Computed values

- monoclinic ZrPt₂Se₆ (space group C2/m), -2.4% biaxial strain in the (001) plane: rev-vdW-DF2 volume 22 Å³/atom
- CaPtAl4Ge2 (space group R-3m): DFT (r2SCAN) volume 20 Å³/atom
- YFe2Sn2 (space group I4/mmm): DFT (r2SCAN) volume 20 Å³/atom
- monoclinic ordered In₀.₄Ga₀.₆P (space group Cm), +2.4% uniaxial strain along [010]: DFT (r2SCAN) volume 23 Å³/atom
- monoclinic SnGe₄S₂Te₃ (space group Cm): SevenNet-l3i5 (machine-learned potential) volume 27 Å³/atom
- monoclinic CdMnTe₂ (space group Cm), -2% biaxial strain in the (001) plane: DFT-PBEsol volume 31 Å³/atom
- monoclinic Sn₃Ge₂Si₇ (space group Cm), +1.2% uniaxial strain along [001]: DFT-PBEsol volume 24 Å³/atom
- Cr2MoAu12 (space group I4/m): DFT (r2SCAN) (remark: doubtful) volume 17 Å³/atom
- tetragonal FeAlSn (space group I4mm), +1.5% biaxial strain in the (001) plane: LAK (remark: doubtful) volume 17 Å³/atom
- monoclinic C₁₆H₁₂Te₂ (space group P2₁): rVV10 volume 12 Å³/atom
- monoclinic Sr₂SiS₄ (space group P2₁/m): DFT (r2SCAN) volume 25 Å³/atom
- CaNi3O4 (space group Pm-3n): CHGNet 0.3.0 (machine-learned potential) volume 11 Å³/atom
- Ti3Fe2Ag (space group P4/mmm): PET-OMat-S (machine-learned potential) volume 14 Å³/atom
- chalcopyrite copper gallium disulfide: DFT (r2SCAN) volume 19 Å³/atom; vs expt.: volume = 18.72 Å³/atom (diffraction)
- orthorhombic ordered MgS₀.₂Te₀.₈ (space group Imm2): DFT (r2SCAN) volume 31 Å³/atom
- stannite CZGSe (space group I4̄2m): HISS+SOC volume 22 Å³/atom; vs expt.: volume = 21.73 Å³/atom (diffraction)
- tetragonal YSc₄Ru₅ (space group P4/mmm): DFT-PBEsol volume 16 Å³/atom
- monoclinic Sr₂MnO₃ (space group C2/c), -1% biaxial strain in the (001) plane: PET-OMat-S (machine-learned potential) (remark: not the ground state) volume 16 Å³/atom
- rhombohedral Al₇PAs₆ (space group R3m): DFT-PBEsol volume 23 Å³/atom
- beta1-trinickel silicide, +2% biaxial strain in the (110) plane: DFT-PBEsol volume 11 Å³/atom
- hexagonal RbLuS₂ (space group P6₃/mmc): MACE-MPA-0 (machine-learned potential) volume 27 Å³/atom; vs expt.: RbLuS2 (R-3m): volume = 26.25 Å³/atom (293 K, diffraction)
- cubic Ag₃P (trisilver phosphide) (space group Pm3̄m): DFT-PBEsol volume 26 Å³/atom
- monoclinic TiMo₄ (space group C2/m), +2% biaxial strain in the (010) plane: SevenNet-l3i5 (machine-learned potential) volume 16 Å³/atom
- Fe2B3 (space group Cmcm): DFT-PBEsol volume 7 Å³/atom
- orthorhombic FeBi₂O₆ (space group Pnnm), at 20 GPa: PET-OMat-S (machine-learned potential) volume 12 Å³/atom
- Cr5Ge (space group Cmmm): SevenNet-l3i5 (machine-learned potential) volume 12 Å³/atom
- B1 magnesia: DFT-PBEsol volume 9 Å³/atom; vs expt.: volume = 9.34 Å³/atom (296 K, diffraction)
- monoclinic Ag₄Au₅Zn (space group P2/m): DFT (r2SCAN) volume 17 Å³/atom
- Hf2FePdP2 (space group P-4m2): DFT (LDA) volume 16 Å³/atom
- hexagonal VO (vanadium(II) oxide) (space group P6̄2m): DFT (r2SCAN) (remark: doubtful: the run may have ended in a false, metastable or unconverged electronic or spin state) volume 10 Å³/atom; vs expt.: VO (Fm-3m): volume = 8.57 Å³/atom (diffraction)
- orthorhombic Mg₃TeSe₂ (space group Immm), +2% biaxial strain in the (010) plane: hybrid DFT (HSE06) volume 23 Å³/atom
- orthorhombic LaScO₂Se (space group Cmcm), +1.2% uniaxial strain along [100]: MACE-MPA-0 (machine-learned potential) volume 18 Å³/atom